Calculated properties

With r²SCAN, we obtain for Sn2Te (space group P63/mmc) a volume of 30.1 Å³ per atom.

Calculations on Ag2GaBiGeO6 (space group #5) with MACE-MPA-0 (machine-learned potential) yield a volume of 15.2 Å³ per atom.

With MACE-MPA-0 (machine-learned potential), we obtain for InGaS3 (space group #194) a volume of 21.5 Å³ per atom.

With r²SCAN, we obtain for Ta2Si6C7Ge (space group #160) a volume of 12.3 Å³ per atom.

Calculations on CdInBiTe (space group R3m) with r²SCAN yield a volume of 37.0 Å³ per atom.

Calculations on Ca2MnO3 (space group #71) (uniaxial [010] strain of +2.4%) with GGA-PBEsol yield a volume of 12.6 Å³ per atom.

With PET-MAD-S 1.6+D3(BJ) (machine-learned potential), we obtain for LaAg2O4 (space group I41/a) (+0.75% biaxial strain in the (001) plane) a volume of 13.7 Å³ per atom.

With LDA, we obtain for rocksalt cadmium monoxide a volume of 12.6 Å³ per atom. Measurements on CdO (Fm-3m) find a volume of 12.94 Å³/atom (diffraction).